{"formula": "NaLi₂Rh₃O₆", "sg": "R-3", "xc": "optB88-vdW", "remark": "doubtful: it includes the strain energy of another functional's geometry", "ΔHf [eV atom⁻¹]": -1.4}
{"formula": "BeTl₂PbTe₄", "sg": "Fmm2", "xc": "HSE06", "computed energy gap [eV]": 0.0}
{"formula": "Ba₄CuAuBi₂", "sg": "P4/mmm", "xc": "BEEF-vdW", "mean atomic volume [Å^3/atom]": 38}
{"formula": "TaMnNi₅Rh", "sg": "Pmmm", "case": "uniaxial strain ∥ [010]: -1.6%", "xc": "LDA", "magnetic moment per atom [μB per atom]": 0.5}
{"formula": "Ga4AlSb5", "sg": "Cm", "case": "+1.6% biaxial strain in the (11-20) plane", "xc": "PET-MAD-S 1.6 (machine-learned potential)", "strain energy [meV per atom]": 4.565, "average in-plane stress (tensile positive) [GPa]": 1.562}
{"formula": "CaSrSTe", "sg": "R3m", "xc": "AFQMC", "E_coh [eV atom⁻¹]": 4.371}
{"formula": "chalcopyrite CuAlS₂", "sg": "I-42d", "case": "[100], [001] shear strain component = +2.25%", "xc": "PBEsol+D3(BJ)", "computed smallest direct gap [eV]": 1.995, "expt.": "CuAlS2 (I-42d): band gap 3.55 eV (as the free exciton's energy, at 10 or 77 K, by photoluminescence, on a single crystal)"}
{"formula": "vysotskite (PdS)", "xc": "r2SCAN", "mean atomic volume [Å^3/atom]": 17, "expt.": "volume 17.07 Å³/atom (diffraction)"}